SrZrN₂ [R-3m] was studied in HSE06@PBE, where its calculated band gap equals 1.35 eV. Within HSE06@PBE, Ge₄SSe₃ [Pmc2₁] (remark: doubtful: the step to a band edge, which was taken from another method's bands, may not hold here) is found to have a calculated band gap of 1.23 eV. In experiments on GeS0.25Se0.75 (alloy, Pnma), the band gap is 1.27 eV (nanostructure, diffuse reflectance). TaVS5 [I4mm] (at 4 GPa) was studied in r2SCAN, where its calculated band gap equals 0.00 eV. A sheet of Zr2Se3S (+3% biaxial strain in its plane) was studied in MS2, where its calculated band gap equals 1.17 eV. LiPO₃ [R-3c] was studied in HSE06@PBE, where its calculated band gap equals 5.73 eV. Within PBEsol, MgZnSe₂ [P3m1] is found to have a calculated band gap of 1.63 eV. Within vdW-DF-cx, CuAl₃ [R-3m] is found to have a calculated band gap of 0.00 eV. CuScO₂ [R-3m] (fixed CuInO₂ cell) was studied in GW (G₀W₀@PBE), where its calculated band gap equals 3.43 eV. As measured, unstrained CuScO2 (3-layer polytype, R-3m) has an optical gap of 3.88 eV (powder, UV-vis absorption spectra). Within mBJ, LiInO₂ [P-6m2] (under a pressure of 4 GPa, starting symmetry P-6m2) is found to have a calculated band gap of 2.46 eV. When LiInO2 (tetragonal, I41/amd) at ambient pressure is measured, the band gap is 4.0 eV (powder, UV-vis diffuse reflectance). cubic RbPbBr₃ (fixed CsPbBr₃ cell) was studied in GW (G₀W₀@PBE), where its calculated band gap equals 2.48 eV. Within mBJ, rock salt LiCl (under 6 GPa pressure) is found to have a calculated band gap of 8.61 eV. Experiment gives LiCl (NaCl structure, Fm-3m) at ambient pressure a band gap of 9.4 eV. Within r2SCAN, O3-NaCoO₂ is found to have a calculated band gap of 1.69 eV.